Q: What does HSE12 give for TiRuRhGe (F4̄3m, #216) (fixed MnRuRhGe cell)?
A: The DOS near E_F (about ±0.2 eV) is 0.765 states/eV per atom and the average electron speed at the Fermi level is 2.585 10⁵ m/s.

Q: What does PBEsol give for HfTa3CN3 (Pm-3m)?
A: The K_0 is 336 GPa.

Q: What does r2SCAN give for BeZnGe₂As₄ (I4̄, #82) (sheared by +4.5% between the [100] and [001] axes) (remark: without LO-TO splitting)?
A: The highest Γ-point phonon frequency is 519 1/cm.

Q: What does TM give for Hf₄CN₃ (Pmmm, #47)?
A: The formation energy is -1.73 eV/atom.

Q: What does r2SCAN give for W₃Mn (Cmmm, #65)?
A: The volume per atom is 15.2 Å^3/atom.

Q: What does PET-OMAD-S (machine-learned potential) give for Nb3Pd (Pm-3n) (on the lattice of V3Pd)?
A: The softest optical mode frequency at q = 0 (negative if unstable) is 153.2 1/cm.

Task: estimate the LDA result for MgBe₂As₂ (P3̄m1, #164).
Answer: calculated min. direct gap 2.343 eV

Q: What does HSE06 give for ZnCd3S4 (I-42m)?
A: The calculated min. direct gap is 2.346 eV.

Task: estimate the r2SCAN result for GaAl₂AsBi₂ (P3m1, #156).
Answer: formation energy -0.12 eV/atom

Task: estimate the mTASK result for K₂TlInBr₄ (P2/m, #10) (remark: doubtful).
Answer: conduction-band effective mass 0.76 m₀

Task: estimate the PBEsol result for TaMoInC (P3̄m1, #164).
Answer: DOS near E_F (about ±0.2 eV) 0.518 states/eV per atom, G_VRH 96.40 GPa, isotropic Young's modulus in the Voigt–Reuss–Hill (VRH) scheme 246.4 GPa, C11 294.8 GPa, C12 98.51 GPa and C13 145.1 GPa

Task: estimate the PBEsol result for Ti₅V₃ (P4/mmm, #123).
Answer: C33 161.3 GPa, C44 31.77 GPa, ν_H 0.393, v_L (polycrystal) 5.704 km s⁻¹, transverse elastic wave velocity in the polycrystal 2.396 km s⁻¹ and Debye temperature derived from elastic moduli 326.0 K

Q: What does HSE06 give for ordered In₀.₅Ga₀.₂₅Al₀.₂₅As₀.₂₅P₀.₇₅ (Cm, #8)?
A: The calculated electronic band gap is 1.84 eV.

When La2ZnTiO6 (P21/c) is measured, the volume is 12.33 Å³/atom (diffraction).
Task: estimate the r2SCAN result for La₂ZnTiO₆ (R3̄, #148).
Answer: volume per atom 12.3 Å^3/atom

As measured, unstrained BaTiO3 (tetragonal, P4mm) has a smallest direct gap of 3.05 eV (single crystal, 298 K, from k^2 extrapolation, optical absorption edge).
Task: estimate the HSE06 result for rhombohedral BaTiO3 (R3m) (+1.6% biaxial strain in the (11-20) plane).
Answer: calculated min. direct gap 4.549 eV

Task: estimate the HSE06 result for ordered Ta₀.₅Nb₀.₅N (Cmc2₁, #36).
Answer: calculated electronic band gap 0.00 eV

Task: estimate the r2SCAN result for Cr₃FeAl₄ (P4/mmm, #123) (remark: not the ground state).
Answer: volume per atom 13.6 Å^3/atom

Task: estimate the PBEsol result for ordered AgAlSe₀.₅S₁.₅ (C2, #5).
Answer: v_L (polycrystal) 4.745 km s⁻¹, transverse elastic wave velocity in the polycrystal 2.149 km s⁻¹ and Debye temperature derived from elastic moduli 259.6 K

Task: estimate the PBEsol result for BaAg2Br8 (I422) (+2% uniaxial strain along [110], other dimensions held).
Answer: average distance from each atom to its closest neighbor 2.582 Å, shortest bond length from Ag to its first coordination sphere 2.512 Å and longest Ag bond length in the first coordination shell 2.522 Å

Q: What does PBEsol give for ordered In₀.₂₅Al₀.₇₅P₀.₅Sb₀.₅ (Cm, #8) (remark: without LO-TO splitting)?
A: The highest Γ-point phonon frequency is 425 1/cm.

Q: What does MN15-L give for B₂NP (P3m1, #156) (under biaxial strain of +1.5% in the (112̄0) plane)?
A: The calculated electronic band gap is 0.29 eV.

Task: estimate the r2SCAN result for Cd2AgZn (P4mm).
Answer: resistivity–mean free path product in the basal plane 9.813 10⁻¹⁶ Ω m² and ρλ along the c-axis 9.865 10⁻¹⁶ Ω m²

Task: estimate the r2SCAN+D4 result for FrRbLuInI₆ (F4̄3m, #216).
Answer: conduction-band effective mass 0.36 m₀

Task: estimate the r2SCAN result for AgIn₂ (P6₃/mmc, #194).
Answer: DOS near E_F (about ±0.2 eV) 0.336 states/eV per atom, Drude plasma energy ħω_p averaged over directions 7.168 eV, Drude ħω_p (ab-plane component) 7.644 eV, ħω_p,c 6.107 eV, ρ_0λ averaged over transport directions 11.78 10⁻¹⁶ Ω m² and resistivity–mean free path product in the basal plane 10.75 10⁻¹⁶ Ω m²

Task: estimate the PBEsol result for CaYAsS (R3m).
Answer: formation energy -1.82 eV/atom

Task: estimate the HSE06 result for MoGaOCl₄ (C2, #5) (remark: doubtful).
Answer: conduction-band effective mass 1.89 m₀

Q: What does MACE-MPA-0 (machine-learned potential) give for orthorhombic PtSi (+2% axial strain in the [001] direction) (remark: without LO-TO splitting)?
A: The highest Γ-point phonon frequency is 364 1/cm.

Task: estimate the r2SCAN result for Rb₂InLuS₄ (P2/m, #10).
Answer: formation energy -1.61 eV/atom

Q: What does AM05 give for TaWSi2C4 (P3m1)?
A: The DOS near E_F (about ±0.2 eV) is 0.305 states/eV per atom.

Task: estimate the WC result for BeGaAlSe4 (I-4) (-0.8% biaxial strain in the (001) plane).
Answer: strain energy 0.760 meV/atom and average of the two in-plane principal stresses (tension taken as positive) -0.627 GPa

Task: estimate the r2SCAN result for LaFe2Ge (R-3m).
Answer: net magnetization 1.00 μ_B/atom

Task: estimate the r2SCAN+D3(BJ)-ATM+SOC result for KZnSH (R3̄m, #166).
Answer: volume per atom 19.2 Å^3/atom